DFT results

r2SCAN meta-GGA run on HfIr3 (space group Pm-3m), Sc substituting for Hf, 1 in 8 finished: lattice parameter along the a axis = 3.941 Å, average distance from the dopant site to its 12 nearest neighbors = 2.789 Å, volume change per atom = -0.156 %
GGA-PBE run on copper indium sulfide (CuInS2) (space group No. 156) finished: lattice parameter along the a axis = 3.948 Å, lattice constant c = 6.512 Å, crystal density = 4.582 g/cc, avg. NN distance rNN = 2.377 Å, shortest interatomic distance = 2.329 Å [experiment: CuInS2 (chalcopyrite, I-42d): density = 4.75 g/cm³]
GGA-PBEsol run on InGa3Al2P6 (space group No. 115), neutral aluminum antisite on the phosphorus site (site 1 of 3), pure-element reservoirs, 24-atom supercell finished: formation enthalpy = 3.46 eV
PBE+D3 run on (111)-oriented antifluorite potassium selenide surface, t_film = 12.9 Å finished: conduction band minimum below the vacuum level = 1.21 eV
GGA-PBEsol run on TiPt8 (space group No. 139) finished: lattice parameter along the a axis = 8.296 Å, lattice constant c = 3.892 Å [experiment: a = 8.312, c = 3.897 Å (diffraction)]
GGA-PBE run on Pt2CdSn (space group No. 187), neutral tin vacancy defect, supercell of 32 atoms finished: D(E) averaged from about 0.4 eV below to about 0.4 eV above EF = 0.349 states/eV per atom
GGA-PBEsol run on BaSrCuO3 (space group Imm2), (010) surface, 4.0 Å film finished: avg. NN distance rNN = 2.089 Å, geometric slab thickness excluding atomic radii = 2.889 Å, shortest interatomic distance = 1.860 Å
revPBE run on tetradymite-type Sb2SeTe2, ultrathin sheet, 2-layer finished: computed band gap Eg = 0.42 eV [experiment: bulk Sb2SeTe2 (R-3m): band gap = 0.34 eV (296 K, optical transmission)]